Simulation summary

β-GaSe (space group P63/mmc), Be substituting for Ga, 1 in 16 by DD-r2SCANH -> calculated width of the largest electronic gap close to EF 1.385 eV, calculated highest occupied to lowest unoccupied eigenvalue gap 0.000 eV [measured: undoped GaSe (P63/mmc): band gap 2.0 eV]
Co2NiAg (space group I4/mmm) by r2SCAN meta-GGA -> electronic DOS in a window of about ±0.2 eV centered on the Fermi energy 0.861 states/eV per atom, ⟨vF⟩ 3.539 10⁵ m/s, spin polarization around the Fermi energy -69.35 %, C11 174.8 GPa, C12 228.7 GPa, C13 117.2 GPa
Ca2Cu3Ge (space group P63/mmc), Si substituting for Ge, 1 in 6 by r2SCAN meta-GGA -> electronic DOS in a window of about ±0.4 eV centered on the Fermi energy 0.393 states/eV per atom
HfAu₂Al (space group #194), (101̄0) facet, 3.8 Å film by HSE06 hybrid DFT -> work function φ 4.06 eV
Zr₃RhGa₅ (space group #189), (101̄0) facet, 5.7 Å film by GGA-PBEsol -> surface energy γ 1.79 J/m²
wolframite-type FeVO₄ (space group #13) by HISS (remark: not the ground state) -> maximum local spin moment 4.144 μB [measured: FeVO4 (P-1): ordered moment 4.51 μB (for Fe, the largest of three sites, along the ellipse's major axis, at 2 K, by neutron diffraction)]
ordered CdIn₁.₅Al₀.₅O₄ (space group #166), Pb incorporated on the In sublattice, 1 in 6 by DFT-LDA (remark: doubtful: it includes the strain energy of another functional's geometry) -> substitution energy 2.21 eV
ordered Ga₀.₂₅Al₀.₇₅P₀.₅As₀.₅ (space group #115), neutral vacant Al site (next to 2 As and 2 P), 32-atom cell, from the pure elements by GGA-PBEsol -> E_f 4.29 eV
Pt₂Si (space group #157) by HISS -> electronic DOS in a window of about ±0.4 eV centered on the Fermi energy 0.149 states/eV per atom
Pd₆Cu₂Ge (space group #12), Bi incorporated on the Ge sublattice, 1 in 4 by r2SCAN meta-GGA -> a 8.332 angstrom, unit-cell edge length b 4.017 angstrom, cell length c 7.972 angstrom, doped-site bond distance d_avg, averaged over the 12 nearest neighbours 2.828 angstrom, per-atom volume change ΔV/V0 2.013 %
hexagonal FeGe (space group #191), (101̄1) facet, 4.8 Å film by GGA-PBEsol -> total magnetic moment per atom 0.90 μ_B/atom
ordered Sn₀.₂Ge₀.₆Si₀.₂ (space group #8), N incorporated on the Ge sublattice (site 1 of 6), 1 in 18 by HSE06 hybrid DFT (remark: doubtful: a missing or small moment may come from starting with too little spin, or none) -> calculated highest occupied to lowest unoccupied eigenvalue gap 0.000 eV
t-Te, (0001) facet, 4.0 Å film by WC (remark: doubtful) -> work function φ 4.02 eV [measured: Te (P3121): work function 4.95 eV]
IrPt (space group P4/nmm), Rh substituting for Ir, 1 in 16 by r2SCAN+SOC -> substitution energy -0.20 eV
ordered chalcopyrite ZnSnP₂, Si incorporated on the P sublattice, 1 in 16 by GGA-PBEsol (remark: doubtful) -> total spin moment ms of the cell 0.162 μB, maximum local spin moment 0.034 μB
ordered Ta₀.₂₅Nb₁.₇₅C (space group #8), close pair by HSE06 hybrid DFT -> electronic DOS in a window of about ±0.4 eV centered on the Fermi energy 0.216 states/eV per atom
SrAg₂Te₂ (space group #164), (101̄1) facet, 14.2 Å film by GGA-PBEsol -> EA 3.25 eV
Ni₃C (space group #167), O incorporated on the C sublattice, 1 in 8 by r2SCAN+rVV10 -> substitution energy -0.74 eV
CuPN₂ (space group #122), vanadium incorporated on the P sublattice, 1 in 10 by r2SCAN+SOC (remark: doubtful: it includes the strain energy of another functional's geometry) -> substitution energy -1.39 eV
AlCu (space group #11) by vdW-DF-C09 -> ΔEf -0.15 eV atom⁻¹ [measured: AlCu (η2, C2/m): formation enthalpy -39.9 kJ/mol, or -0.207 eV/atom]
CsMgTlCl₆ (space group #149), Se incorporated on the Cl sublattice, 1 in 18 by HSE06 hybrid DFT -> calculated width of the largest electronic gap close to EF 2.798 eV, calculated highest occupied to lowest unoccupied eigenvalue gap 1.892 eV, total spin moment ms of the cell 1 μB, maximum local spin moment 0.683 μB
LaHS₂ (space group #11), neutral vacant S site (next to 4 La), 32-atom cell by ωB97X (remark: doubtful) -> calculated width of the largest electronic gap close to EF 4.547 eV
Fe₅Ge₃ (space group #193), Al incorporated on the Fe sublattice (8-fold site), 1 in 20 by GGA-PBEsol -> electronic DOS in a window of about ±0.4 eV centered on the Fermi energy 0.912 states/eV per atom, spin polarization around the Fermi energy -52.51 %, total spin moment ms of the cell 30.31 μB, maximum local spin moment 2.021 μB
Ga₃TeSeS, Al incorporated on the Ga sublattice (next to 1 Ga, 1 S and 2 Te) in a sheet, 8.33% Al by MVS (remark: doubtful) -> EA 3.48 eV